- alpha-PbO2-type SnO2 (space group Pbcn), Re substituting for Sn, 1 in 8: r²SCAN+D3(BJ) cell spin magnetic moment 3 μ_B
- YScCTe (space group P6_3mc, No. 186): r²SCAN density of states within about 0.4 eV of the Fermi energy 0.160 states/eV per atom
- SrAg2Te2 (space group P-3m1), (11-20) surface, 11.6 Å film: GGA-PBEsol E_vac − E_VBM 4.3 eV
- Ni5Al(10-10) surface (space group P-62m, No. 189), 14.9 Å film: GGA-PBEsol density of states within about 0.2 eV of the Fermi energy 1.435 states/eV per atom, spin polarization near EF -52.20 %, maximum local spin moment 0.406 μ_B
- TiMoSe4 (space group C2/m, No. 12): HSE06+D3(BJ) theoretical energy band gap 0.0 eV
- Hf2Cu2GeSiBi2 (space group P-4m2, No. 115): PET-OMat-S (machine-learned potential) volume 20 Å3/atom
- BaMnWO6 (space group P312, No. 149): TASK net spin moment 0.3 μ_B/atom
- FeSi2 (space group P4/mmm), Pt substituting for Si, 12.5% Pt: HSEsol (remark: doubtful: the average over energy may be far from the value at the Fermi level itself, and can even change the other way) density of states within about 0.4 eV of the Fermi energy 0.192 states/eV per atom
- Zr2Ru3NiSi3 (space group Amm2, No. 38): LAK (remark: doubtful: it includes the strain energy of another functional's geometry) formation energy per atom -0.7 eV atom⁻¹
- Zn2Ta3NbN8 (space group R-3m, No. 166): LDA (remark: doubtful: the gap is so narrow that the bands may be crossed or inverted) theoretical energy band gap 0.1 eV
- K2UO4 (space group I4/mmm), neutral U vacancy, 35-atom cell, from the pure elements: HSE (remark: doubtful: it includes the strain energy of another functional's geometry) E_f 23.8 eV
- TaCoCuAl (space group P4mm, No. 99), gold at the cobalt position (AuCo), 1 in 8: TM density of states within about 0.4 eV of the Fermi energy 0.641 states/eV per atom
- HfRhAl(1 0 0) surface (space group Pnma, No. 62), 12.6 Å film: HSE density of states within about 0.2 eV of the Fermi energy 0.337 states/eV per atom
- Ta6W5Al(0 0 1) surface (space group Immm, No. 71), 13.6 Å film: r²SCAN+rVV10 E_surf 3.5 J/m²
- Ti4SnPN2 (space group P-6m2), (11-20) surface, 7.8 Å film: r²SCAN density of states within about 0.2 eV of the Fermi energy 0.524 states/eV per atom
- alpha-stannous sulfide (space group Pnma, No. 62), palladium at the tin position (PdSn), 1 in 16: HSE theoretical largest Eg near the Fermi energy 0.738 eV, theoretical gap between the highest occupied and lowest unoccupied levels 0.738 eV; vs measured: undoped SnS (orthorhombic (GeS-type, Pnma)): band gap 1.16 eV (single crystal, 20 K, x-polarised optical absorption)
- K4OBr2 (space group I4/mmm), neutral H interstitial, 35-atom cell, from the pure elements: HSE (remark: doubtful: it includes the strain energy of another functional's geometry) E_f 0.3 eV
- TaPd6Zn (space group P4/mmm, No. 123): r²SCAN a-axis lattice constant 3.923 Å, unit-cell edge length c 7.733 Å
- NbRh3In2 (space group P4/mmm, No. 123): MACE-MPA-0 (machine-learned potential) K0 152 GPa
- CrGaSe3 (space group P21/m), sheet, 2 layers: rVV10 orientationally averaged effective hole mass (harmonic average) 0.767 m_e, maximum local spin moment 2.930 μ_B
- Y3PtIn3Sn2 (space group P-62m): r²SCAN density of states within about 0.2 eV of the Fermi energy 0.551 states/eV per atom
- scheelite-type YVO4 (space group I41/a), (101) surface, 13.7 Å film: r²SCAN E_surf 1.1 J/m²
- MoSi2-type Au2Al: vdW-DF density of states within about 0.2 eV of the Fermi energy 0.232 states/eV per atom, average vF 11.97 10⁵ m/s
- InGa7Sb8 (space group Cm, No. 8), bismuth at the antimony position (BiSb) (site 8 of 8), 1 in 24: r²SCAN+SOC (remark: doubtful: it includes the strain energy of another functional's geometry) substitutional energy 0.5 eV
- TiCuAl4 (space group I4/mmm): r²SCAN density of states within about 0.4 eV of the Fermi energy 0.746 states/eV per atom
- Mg3IrCu2 (space group P-3m1, No. 164), nickel at the copper position (NiCu) (site 3 of 3), 1 in 12: optB88-vdW density of states within about 0.4 eV of the Fermi energy 0.346 states/eV per atom
- CdGeN2 (cadmium germanium nitride), thin film exposing the (010) face, about 14 Å thick (on the ordered crystal's own axes), with Zn for the outermost Cd: HISS E_vac − E_CBM 4.4 eV
- YPd2Ge2(1 0 0) surface (space group I4/mmm, No. 139), 8.4 Å film: r²SCAN work function 4.3 eV
- Co2B (dicobalt boride) (space group I4/mcm, No. 140): MS2 net spin moment 0.8 μ_B/atom; vs measured: saturation moment per atom 0.507 μB (Al2Cu type, bulk magnetic measurements)
- TaNb7P8 (space group Cmm2): r²SCAN formation energy per atom -1.1 eV atom⁻¹
- VMo2CrN4 (space group P-6m2), (11-20) surface, 4.1 Å film: LDA theoretical energy band gap 0.0 eV
- Fe2Co3Ni2(1 0 0) surface (space group C2/m, No. 12), 3.8 Å film: HSE theoretical energy band gap 0.0 eV